Computed values

When W2HfTe4S2 in #6 is calculated with DFT-r2SCAN, the atomic volume is 26.5 Å³ per atom.
When the potassium mercury arsenide K4HgAs2 in #166 is calculated with DFT-HSE06, the atomic volume is 38.8 Å³ per atom. As measured, it has a volume of 37.93 Å³/atom (diffraction).
When the lithium iron fluoride LiFeF3 in #70 is calculated with r2SCAN+U, the atomic volume is 11.8 Å³ per atom.
We ran DFT-HSE06 on charge-disproportionated calcium ferrate(IV) and found that its atomic volume is 10.6 Å³ per atom.
When HoHg2 in P6/mmm is calculated with DFT-PBE, the atomic volume is 24.1 Å³ per atom. In experiments on HoHg2 (P6/mmm), the volume is 23.07 Å³/atom (diffraction).
We ran DFT-r2SCAN on the beryllium iron nitride BeFeN2 in #33 and found that its atomic volume is 8.8 Å³ per atom.
We ran DFT-PBE on the cesium samarium manganese selenide CsSmMnSe3 in #63 and found that its atomic volume is 32.4 Å³ per atom. In the lab, CsSmMnSe3 (Cmcm) shows a volume of 31.32 Å³/atom (153 K, diffraction).
When RbLiMnTe2 in I-4m2 is calculated with r2SCAN+rVV10, the atomic volume is 30.1 Å³ per atom.
When BaB2O4 in R-3 is calculated with DFT-r2SCAN, the atomic volume is 14.3 Å³ per atom. Experiment gives BaB2O4 (R3c) a volume of 13.66 Å³/atom (163 K, diffraction).
We ran DFT-r2SCAN on Pb3O2S in #139 and found that its atomic volume is 24.9 Å³ per atom.
We ran DFT-HSE06 on La4O4Te3 in #38 and found that its atomic volume is 23.3 Å³ per atom.
We ran DFT-r2SCAN on the barium platinum scandium oxide BaPtSc2O5 in #127 and found that its atomic volume is 12.5 Å³ per atom.
We ran DFT-r2SCAN on TlCrSe2 in P-3m1 and found that its atomic volume is 23.8 Å³ per atom.
We ran DFT-r2SCAN on the gallium chromium iridium oxide GaCrIrO6 in #102 and found that its atomic volume is 10.1 Å³ per atom.
When the lutetium rhodium boride Lu2Rh5B2 in #55 is calculated with DFT-PBE, the atomic volume is 15.1 Å³ per atom.
When ordered EuI1.5Br0.5 in #26 is calculated with r2SCAN+rVV10, the atomic volume is 34.5 Å³ per atom.